DFT results

| compound | space group | case | method | remark | result | observed |
|---|---|---|---|---|---|---|
| YAgAl(10-10) slab | P-62m, hexagonal | 12.4 Å thick film | DFT (PBEsol) | - | DOS near EF (about ±0.2 eV) 0.729 states/eV per atom | - |
| Y3PbGeSi2 | P-1 | - | DFT (PBEsol) | - | DOS near EF (about ±0.4 eV) 0.451 states/eV per atom; mixing enthalpy with respect to C2/m Y3Ge2Si2 and C2/m Y3Pb2Si2 19.42 meV/atom | - |
| YNb2B6 | - | slab model of the (10-10) surface, t_film ≈ 14 Å, surface ∥ parent {11-20}_hex, Cr replacing the outermost Nb | HISS | doubtful | work function Φ 5.41 eV | - |
| TeSeF | P-1, triclinic | two-dimensional crystal, 1 layer thick | r2SCAN+D3(BJ) | - | theoretical E_gap 0.00 eV | - |
| Hf2VTe6 | C2/m, monoclinic | two-dimensional crystal, 1 layer thick | rVV10 | - | magnetization M 0.19 μB per atom | - |
| Hf18Zr6N11F | Cm | - | HSE06 hybrid DFT | - | DOS near EF (about ±0.4 eV) 0.452 states/eV per atom | - |
| MnSi2 | I4/mmm, tetragonal | - | SevenNet-0 (machine-learned potential) | without LO-TO splitting | highest Γ-point phonon frequency 445 cm^-1 | - |
| Be3ZnSe4 | P-43m, cubic | point defect Bi_Se, on 1 of 32 sublattice sites | r2SCAN+D3(BJ) | - | total magnetization of the cell 1 μB; maximum local spin moment 0.179 μB | - |
| Na2In2GeSe6 | Cc, monoclinic | point defect Al_Ge, on 1 of 4 sublattice sites | r2SCAN meta-GGA | - | total magnetization of the cell 1.003 μB; maximum local spin moment 0.226 μB | - |
| SrCuCrAs2 | I-4m2, tetragonal | point defect Ca_Sr, on 1 of 5 sublattice sites | DFT (PBEsol) | - | substitution energy E_sub 0.27 eV | - |
| NaScP2S6 | Fdd2, orthorhombic | point defect I_S (site 2 of 3), on 1 of 24 sublattice sites | DFT (PBEsol) | - | substitution energy E_sub 0.99 eV | - |
| CrRh4(1 1 0) slab | I4/m, tetragonal | 4.2 Å thick film | DFT (PBEsol) | - | mean distance to the closest neighbouring atom 2.525 Å; separation of the film's two opposite outermost atomic planes 3.045 Å; shortest interatomic distance 2.523 Å | - |
| CoCuSn2 | P-6m2 | - | HSE06 hybrid DFT | - | DOS near EF (about ±0.4 eV) 0.442 states/eV per atom | - |
| ordered InTe0.4Se0.4S0.2 | R3m, rhombohedral | - | HSE06 hybrid DFT | - | theoretical E_gap 0.00 eV | - |
| MgPt4PdSb | P4/mmm | - | r2SCAN meta-GGA | - | a-axis length 3.960 Å; c 7.542 Å | - |
| Nb3Sb2Te5 | I-43m, cubic | point defect Sn_Sb, on 1 of 8 sublattice sites | vdW-DF2 | - | substitution energy E_sub 0.56 eV | - |
| ScTi2Ir9 | P4/mmm, tetragonal | point defect V_Ir (q = 0) (site 1 of 4), relative to the pure elements, supercell of 48 atoms | SOGGA11 | doubtful: it includes the strain energy of another functional's geometry | energy of formation 2.02 eV | - |
| SbGaTe3 | P21/m, monoclinic | - | HSE06+D3 | - | theoretical E_gap 0.63 eV | - |
| ordered Ta0.8Nb0.2C | I4/m, tetragonal | - | r2SCAN meta-GGA | - | average volume per atom 11.1 Å^3/atom | - |
| Hf3Cu4Ge2 | P-62m | - | r2SCAN-L | - | theoretical E_gap 0.00 eV | - |
| TiCoPtGa | I-4m2 | - | PET-OMat-S (machine-learned potential) | without LO-TO splitting | highest Γ-point phonon frequency 263 cm^-1 | - |
| NaCr5Se8 | C2/m, monoclinic | point defect Se_i (q = 0), relative to the pure elements, supercell of 28 atoms | DFT-LDA | doubtful: it includes the strain energy of another functional's geometry | energy of formation 0.60 eV | - |
| SrPtZn | P-62m | - | DFT-LDA | - | DOS near EF (about ±0.2 eV) 0.269 states/eV per atom; modulus of rigidity (Hill average) 34.46 GPa; VRH-averaged elastic modulus E 90.46 GPa; C11 106.0 GPa; C12 54.55 GPa; C13 69.15 GPa | - |
| MnO2 | Fd-3m | - | r2SCAN meta-GGA | not the ground state | maximum local spin moment 2.711 μB | MnO2 (rutile, P42/mnm): ordered moment = 2.34 μB (for Mn, neutron scattering) |